Computed values

- monoclinic barium orthotitanate: r2SCANh theoretical band gap 5.62 eV
- Au2 K2 S4 Sn1 (P-1): r2SCAN mean atomic volume 27.5 Å3/atom [experimental value: volume 26.85 Å³/atom (diffraction)]
- ZnAs (Pbca): r2SCAN cohesive energy 2.36 eV atom⁻¹
- L12 FeNi3 (Pm-3m): r2SCAN+D3 isotropic modulus of rigidity 110 GPa, isotropic Young's modulus 282 GPa, aggregate Poisson's ratio 0.285, elastic modulus C11 307 GPa, elastic modulus C12 174 GPa, elastic modulus C13 174 GPa [experimental value: C11 246 GPa (298 K), C12 148 GPa (298 K)]
- bixbyite yttrium oxide, geometry: r2SCAN: G0W0@r2SCAN, plus r2SCAN's shift by spin-orbit coupling theoretical Eg (direct) 6.22 eV [experimental value: band gap 5.6 eV (approximate value)]
- Th3P4-type La3Te4: r2SCAN mean atomic volume 32.8 Å3/atom [experimental value: volume 31.88 Å³/atom (diffraction)]
- Rh2 Sn1 V1 (I4/mmm): optB88-vdW spin magnetic moment of V 1.14 Bohr magnetons
- yttrium nickel borocarbide (I4/mmm): r2SCAN+D4 formation energy -0.58 eV atom⁻¹
- La4Cu6MnS10 (P-1): PBE+U (remark: in its own antiferromagnetic order) net magnetization 0.00 μ_B/atom
- RbPb2Cl5 (P21/c): r2SCAN+D4 theoretical Eg (direct) 4.21 eV [experimental value: band gap 4.83 eV (monoclinic)]
- YAB (YAB) (R32): r2SCAN+D3 elastic modulus C33 280 GPa, elastic modulus C44 76.6 GPa, elastic modulus C66 104 GPa [experimental value: C33 270.9 GPa (295 K, ultrasonic pulse-echo), C44 74.9 GPa (295 K, ultrasonic pulse-echo)]
- NaSi3BO8 (P-1): vdW-DF2, Reuss's bound, as under hydrostatic pressure bulk modulus B 72 GPa [experimental value: bulk modulus 68.7 GPa (triclinic feldspar, B ordered in T1o, high-pressure powder X-ray diffraction)]
- perovskite lanthanum indate: r2SCAN0 theoretical band gap 5.62 eV
- lithium zinc phosphate (Cc): PBEsol static dielectric constant 5.9
- berthierite (FeSb2S4) (Pnma): PBE+U theoretical Eg (direct) 1.26 eV
- TlTaS3 (Pnma), on the r2SCAN structure: evGW0 theoretical band gap 1.42 eV [experimental value: band gap 0.78 eV (chain structure of edge-sharing double octahedra, powder, optical measurement)]